GeSi5 (space group Pmma), at 3 GPa / DFT (PBE) / hole mass (harmonic mean over directions) 0.203 m_e
Mg2SSe (space group P-4m2), +2% biaxial strain in the (001) plane / hybrid DFT (HSE06) / calculated band gap 3.82 eV
orthorhombic InS (space group Pnnm), Pnnm before geometry optimization / DFT (PBEsol) / volume 23.0 Å³ per atom [experiment: volume = 23.29 Å³/atom (diffraction)]
AuAg9In2 (space group Cmmm), at 6 GPa / DFT (r2SCAN) / lattice constant a 5.735 Å / lattice constant b 17.37 Å / lattice constant c 4.127 Å / density 11.29 g/cm³ / mean distance to the nearest neighbour 2.860 Å
NbSi (space group Cmmm) / DFT (r2SCAN) / density of states within about 0.2 eV of the Fermi level 0.477 states/eV per atom / mean Fermi velocity 7.912 10⁵ m/s
β-Sn-type InSb / SCAN / density of states at the Fermi level 0.399 states/eV per atom / mean Fermi velocity 12.53 10⁵ m/s
KLaRu2Se6 (space group P4/mmm) / DFT (PBE) / volume 24.2 Å³ per atom
GeO6Si2 (space group C222) / DFT-LDA / longest distance from O to its first shell of neighbours 1.720 Å
AlC4Cr6Si (space group P-6m2) / DFT (PBE) (remark: doubtful) / volume 10.2 Å³ per atom
Mo3NbW (space group Fmm2), under biaxial strain of +1% in the (001) plane / revPBE (remark: doubtful) / energy relative to the unstrained cell 4.062 meV/atom
GeSb2Se2Te2, 2D sheet / DFT (PBE) / calculated band gap 0.26 eV
Li8MgMn3Ni4 (space group P-43m) / DFT (PBE) / volume 13.3 Å³ per atom
Ge2SiC (space group P-4m2) / DFT (r2SCAN) / lattice constant a 3.570 Å / lattice constant c 5.148 Å / density 4.692 g/cm³ / mean distance to the nearest neighbour 2.149 Å / shortest distance from Ge to its first shell of neighbours 2.092 Å / longest distance from Ge to its first shell of neighbours 2.321 Å
FeSi-type RuSi (space group P2_13) / MACE-MPA-0 (machine-learned potential) / bulk modulus 195 GPa
Cs2PbCdBr6 (space group P4/mmm) / DFT (PBE) (remark: doubtful: it includes the strain energy of another functional's geometry) / formation energy -1.47 eV per atom
I6NbTi (space group Fm-3m), 1 GPa / DFT-LDA / density of states within about 0.2 eV of the Fermi level 0.734 states/eV per atom / largest spin moment on one atom 0.239 μB
In2GaAlN4 (space group Ama2) / DFT-LDA (remark: doubtful: it includes the strain energy of another functional's geometry) / energy relative to the I-4 order 30.57 meV/atom
NbO8TiV2 (space group Pm), under biaxial strain of +2% in the (010) plane / hybrid DFT (HSE06) / net magnetic moment 0.25 μB per atom
MgZnO2 (space group C2) / HSE06@PBE / calculated smallest direct gap 3.691 eV [experiment: MgZnO2 (alloy, P63mc): band gap = 4.5 eV (film)]
Zr2S3Se (space group P3m1) / DFT-LDA / hole mass (harmonic mean over directions) 0.279 m_e
O6S2TiZr3 (space group Pm) / DFT (PBE) / volume 14.7 Å³ per atom
CuInLi4Sn2 (space group R-3m) / PBE+D3(BJ) / calculated band gap 0.00 eV
ClRe3S4 (space group P-1), under biaxial strain of -1.5% in the (001) plane / PBE+D3(BJ) / lattice constant a 6.249 Å / lattice constant b 6.300 Å / lattice constant c 8.666 Å / density 7.575 g/cm³ / mean distance to the nearest neighbour 2.376 Å / shortest distance from Re to its first shell of neighbours 2.334 Å
SeTeW (space group P-6m2), under biaxial strain of +0.5% in the (0001) plane / rev-vdW-DF2 / volume 23.1 Å³ per atom